First-principles data

Q: What does CHGNet 0.3.0 (machine-learned potential) give for SrZnCdF₆ in #149 (+1% (0001) biaxial strain)?
A: The cell volume per atom is 16 A^3/atom.

Q: What does HSE06 give for B2 iron monosilicide (+2% (110) biaxial strain) (remark: doubtful: the average over energy may be far from the value at the Fermi level itself, and can even change the other way)?
A: The density of states within about 0.2 eV of the Fermi energy is 0.048 states/eV per atom.

Task: estimate the MACE-MPA-0+D3(BJ) (machine-learned potential) result for CsLiSnBr₆ in #149.
Answer: enthalpy of formation -1.4 eV/atom

Q: What does SG4 give for Mg₃N₂ (magnesium nitride) in #194 (-0.75% (0001) biaxial strain)?
A: The cell volume per atom is 12 A^3/atom.

Task: estimate the r2SCAN result for SrAgSi in #194.
Answer: enthalpy of formation -0.4 eV/atom

Task: estimate the LDA result for Ba₂GaTaO₆ in #225.
Answer: effective mass of electrons 1.05 m_e

Q: What does LDA give for Al4SnSiSe2 in I-4 (remark: doubtful)?
A: The effective mass of electrons is 0.34 m_e.

Q: What does MACE-MPA-0 (machine-learned potential) give for L12 Pd₃Sn (+3% (110) biaxial strain)?
A: The cell volume per atom is 17 A^3/atom.
Experiment gives unstrained Pd3Sn (Pm-3m) a volume of 15.61 Å³/atom (diffraction).

Task: estimate the LDA result for Ag7In in Fm-3m.
Answer: cell volume per atom 17 A^3/atom

Task: estimate the PBEsol+D3(BJ) result for ordered Ba₀.₂₅Ca₀.₇₅O in #194 (remark: doubtful: it includes the strain energy of another functional's geometry).
Answer: energy relative to the composition-weighted average of BaO and CaO in their P63/mmc forms 159.1 meV atom⁻¹

Q: What does LDA give for Mg6S2Te3Se in P1?
A: The effective mass of electrons is 0.18 m_e.

Q: What does PBEsol give for MgCdZnS₃ in #156 ((0001) in-plane biaxial strain of -3.6%, no out-of-plane cell relaxation)?
A: The strain energy is 28.82 meV atom⁻¹ and the ⟨σ_∥⟩ (tension positive) is -5.963 GPa.

Task: estimate the PBEsol result for TiNbO₄ in #119 ([001] axis strained uniaxially by -2%).
Answer: density of states within about 0.2 eV of the Fermi energy 0.614 states/eV per atom, spin polarization near the Fermi level 38.10 %, largest single-site spin moment (m_max) 0.284 μB, strain energy 1.286 meV atom⁻¹ and uniaxial stress (tension positive) -1.408 GPa

Task: estimate the MACE-MPA-0 (machine-learned potential) result for Y₂Rh₆BC in #225 (remark: without LO-TO splitting).
Answer: highest-frequency Γ mode without LO–TO splitting 517 1/cm

Q: What does PBEsol give for RbAuS in #187?
A: The Hill-averaged shear modulus G_H is 19.82 GPa, the Hill Young's modulus E_H is 51.93 GPa, the Hill-averaged Poisson ratio is 0.310, the longitudinal wave speed c_L in a polycrystal is 3.283 km s⁻¹, the transverse elastic wave velocity in the polycrystal is 1.722 km s⁻¹ and the Θ_D (elastic) is 193.4 K.

Task: estimate the r2SCAN result for YCoAl₂ in #63 ([100] axis strained uniaxially by +1%).
Answer: lowest Γ-point phonon frequency excluding acoustic modes (imaginary reported as negative) 113.2 1/cm